Computed values

## Ta2NbN3 (P-62c)
PET-OMat-S (machine-learned potential) results
volume: 11.6 Å3/atom

## Rb2Li3CoO4 (Ibam)
PBE+U results
volume: 14.1 Å3/atom

## GaAl4As5 (R3m), biaxial ε∥ = -0.5%, (11-20) plane
DFT (PBEsol) results
volume: 22.7 Å3/atom

## Cd3ZnPbSeTe4 (C222)
DFT (PBE) results
volume: 35.8 Å3/atom

## Pb2GeSiO8 (C2/m)
DFT-LDA results
volume: 11.0 Å3/atom

## Nb3Mo3PtAl (R3), -1% uniaxial strain along [0001]
PET-OMAD-S (machine-learned potential) results
volume: 15.9 Å3/atom

## CsCl-type CaHg
revPBE results
volume: 25.9 Å3/atom

## cubic SrTiO3 (Pm-3m), uniaxial [111] strain of +0.8%
DFT (PBEsol) results
volume: 11.9 Å3/atom
experiment: unstrained SrTiO3 (Pm-3m): volume = 11.91 Å³/atom (diffraction)

## Ti6Co3Al7 (Pmm2)
MACE-MPA-0 (machine-learned potential) results
volume: 14.7 Å3/atom

## rorisite (CaFCl), under 5 GPa pressure
PET-OMat-S+D3(BJ) (machine-learned potential) results
volume: 15.8 Å3/atom
experiment: CaFCl (P4/nmm) at ambient pressure: volume = 17.23 Å³/atom (diffraction)

## Ba2CaB2O6 (C2/m), biaxial ε∥ = -3%, (001) plane
PET-OMAD-S (machine-learned potential) results
volume: 13.3 Å3/atom
experiment: unstrained Ba2CaB2O6 (C2/m): volume = 13.76 Å³/atom (diffraction)

## SiSn (R3m)
GFN1-xTB (tight binding) results
volume: 27.5 Å3/atom